Computed values

crystal  symmetry  case  functional  remark  result  measured
chalcopyrite CuInS2  -  -3% (100) biaxial strain  r²SCAN  -  unit cell dimension c 10.80 angstrom; theoretical density 4.851 g/cm^3; average nearest-neighbour interatomic distance 2.338 angstrom; smallest first-neighbour distance of sulfur 2.290 angstrom; longest S–X distance (X = first-shell neighbor) 2.481 angstrom; strain perpendicular to the (100) plane 3.970 %  unstrained CuInS2 (chalcopyrite, I-42d): a = 5.52, c = 11.06 Å; unstrained CuInS2 (roquesite, I-42d): density 4.78 g/cm³ (calculated from cell, X-ray cell)
HfTiCu  I4mm  -1.5% uniaxial strain along [100]  r²SCAN  -  unit cell dimension c 10.90 angstrom; theoretical density 9.577 g/cm^3; average nearest-neighbour interatomic distance 2.722 angstrom; smallest first-neighbour distance of titanium 2.652 angstrom; longest Ti–X distance (X = first-shell neighbor) 3.447 angstrom; mean transverse strain ε_trans 0.480 %  -
delafossite AgAlO2  R-3m  -2.25% [1-100] uniaxial strain  r²SCAN  -  unit cell dimension c 18.42 angstrom; theoretical density 6.388 g/cm^3; average nearest-neighbour interatomic distance 1.943 angstrom; smallest first-neighbour distance of oxygen 1.888 angstrom; longest O–X distance (X = first-shell neighbor) 2.110 angstrom; mean transverse strain ε_trans 0.430 %  unstrained AgAlO2 (3-layer polytype, R-3m): a = 2.89, c = 18.27 Å (powder)
BaHfV2O8  P-3m1  +2% (10-10) biaxial strain  r²SCAN  -  unit cell dimension c 7.438 angstrom; theoretical density 4.451 g/cm^3; average nearest-neighbour interatomic distance 1.824 angstrom; smallest first-neighbour distance of barium 2.876 angstrom; longest Ba–X distance (X = first-shell neighbor) 2.936 angstrom; strain perpendicular to the (10-10) plane -1.700 %  -
BIBO (BiB3O6)  -  -  r²SCAN  -  unit cell dimension c 6.544 angstrom; theoretical density 4.945 g/cm^3; average nearest-neighbour interatomic distance 1.447 angstrom; conventional unit-cell parameter β 105.1 deg  a = 7.116, b = 4.993, c = 6.508 Å (monoclinic, crystal structure from earlier work, on the paper's own axes), density 5.01 g/cm³
ZrIrPtNi  Pmmm  -  r²SCAN  doubtful: the cells may be in different spin or electronic states, so their differences needn't come from the stated change  unit cell dimension c 4.017 angstrom  -
ordered PbHf0.5Zr0.5O3  R3  -  GGA-PBEsol  doubtful: the cell may not be fully relaxed  unit cell dimension c 18.64 angstrom  -
Cd4S3Se  I4/mmm  -2% uniaxial strain along [100]  r²SCAN  -  unit cell dimension c 11.08 angstrom; theoretical density 6.239 g/cm^3; average nearest-neighbour interatomic distance 2.701 angstrom; smallest first-neighbour distance of cadmium 2.696 angstrom; longest Cd–X distance (X = first-shell neighbor) 2.845 angstrom; mean transverse strain ε_trans 0.603 %  -